trigonal ordered Mg$_{0.5}$Zn$_{0.5}$S$_{0.5}$Se$_{0.5}$ (space group P3m1), under 3 GPa pressure by r2SCAN meta-GGA => lattice constant a 3.939 Å, lattice constant c 12.93 Å, density 3.836 g/cm³, mean distance to the nearest neighbour 2.375 Å, shortest distance from Zn to its first shell of neighbours 2.305 Å, longest distance from Zn to its first shell of neighbours 2.422 Å
ordered PbS$_{0.5}$Se$_{0.5}$, 2D form, biaxial in-plane strain ε = +2% by DFT-LDA => mean distance to the nearest neighbour 2.697 Å, height between the outermost atoms 2.827 Å, shortest distance from S to its first shell of neighbours 2.636 Å, longest distance from S to its first shell of neighbours 2.990 Å
rhombohedral ordered Sc$_{0.5}$In$_{0.5}$N (space group R-3m), +1.5% uniaxial deformation along [0001], cell otherwise fixed by DFT (PBE) => energy relative to the unstrained cell 2.811 meV/atom, uniaxial stress, positive in tension 4.989 GPa
InSe, 2D form, biaxial in-plane strain ε = +1% by DFT (PBE) => ionization potential 5.89 eV
trigonal BInNP (space group P3m1) by DFT (PBEsol) => volume 13.7 Å³ per atom
tetragonal CGe$_{3}$ (space group P-4m2), +2% uniaxial deformation along [100], cell otherwise fixed by DFT (PBE) => density of states within about 0.2 eV of the Fermi level 0.123 states/eV per atom, energy relative to the unstrained cell 2.893 meV/atom, uniaxial stress, positive in tension 2.996 GPa
WMoTe4 (space group Pmn21), +0.5% biaxial strain in the (001) plane by PBE+D3(BJ) => density of states within about 0.4 eV of the Fermi level 0.332 states/eV per atom, energy relative to the unstrained cell 0.575 meV/atom, mean in-plane stress, positive in tension 0.761 GPa
orthorhombic ordered W$_{0.5}$Mo$_{0.5}$ (space group Imma) by DFT (PBE) => calculated band gap 0.00 eV
CdZn6O7 (space group Imm2), +0.8% biaxial strain in the (010) plane by DFT-LDA => hole mass (harmonic mean over directions) 0.207 m_e
trigonal AlGaLaSb$_{3}$ (space group P3m1) by PET-MAD-S 1.6 (machine-learned potential) => energy of formation -0.34 eV per atom
orthorhombic ordered In$_{0.6}$Al$_{0.4}$As (space group Imm2) by MACE-MPA-0 (machine-learned potential) => bulk modulus 61 GPa
orthorhombic ordered Ge$_{0.25}$Si$_{0.75}$O$_{2}$ (space group Cmmm) by rigid-ion Morse (force field) => volume 8.6 Å³ per atom
EuRu4P12 (space group Im-3) by PBE+U => net moment 0.41 μB per atom [experiment: saturation moment per atom 0.253 μB (filled skutterudite, 5 K, at 5 T, only about 60% of Eu orders, impurity phases suspected)]
rhombohedral ordered CdSn$_{0.5}$Ge$_{0.5}$O$_{3}$ (space group R3) by DFT (PBE) => volume 12.7 Å³ per atom
tetragonal AuCsI$_{3}$ by DFT (PBEsol) => calculated smallest direct gap 0.716 eV [experiment: band gap 1.31 eV]
cubic perovskite SrNbO3 (space group Pm-3m), -2.4% biaxial strain in the (001) plane by WC (remark: doubtful: the k-mesh, or the interpolation on it, may be too coarse) => density of states at the Fermi level 0.237 states/eV per atom
trigonal AlAsIn$_{2}$P$_{2}$ (space group P3m1) by PBE+D4 => hole mass (harmonic mean over directions) 0.146 m_e, shear modulus (Hill average) 33.38 GPa, Young's modulus (Hill average) 85.90 GPa, elastic constant C11 117.3 GPa, elastic constant C12 44.08 GPa
cubic perovskite LaO$_{3}$Sc by DFT (PBE) => calculated band gap 2.86 eV [experiment: LaO3Sc (Pnma): band gap 6.0 eV (onset of optical conductivity)]
orthorhombic ordered Mg$_{0.5}$Hg$_{0.5}$Se$_{0.5}$Te$_{0.5}$ (space group Pmm2) by DFT (PBEsol) => hole mass (harmonic mean over directions) 0.149 m_e
anatase-type SnO2 (space group I41/amd), +3% uniaxial strain along [001] by DFT-LDA (remark: without LO-TO splitting) => top optical phonon 757 cm⁻¹ [experiment: unstrained SnO2 (rutile, P42/mnm): highest zone-centre phonon 782 cm⁻¹ (single crystal, B2g, Raman active)]
CaAl2HfO6 (space group Imm2), at 8 GPa by DFT (PBE) => mean electron mass 1.10 electron masses
trigonal C$_{2}$Si (space group P-3m1) by optB86b-vdW => calculated band gap 0.29 eV
trigonal ordered Si$_{0.5}$Ge$_{0.25}$Sn$_{0.25}$ (space group P3m1), under 2 GPa pressure by MACE-MPA-0 (machine-learned potential) => lowest optical phonon at the zone centre (negative if imaginary) 75.74 cm⁻¹
MnFe3 (space group P4/mmm) by rSCAN => density of states within about 0.2 eV of the Fermi level 0.629 states/eV per atom, mean Fermi velocity 3.166 10⁵ m/s, spin polarisation near the Fermi level 30.88 %, largest spin moment on one atom 2.549 μB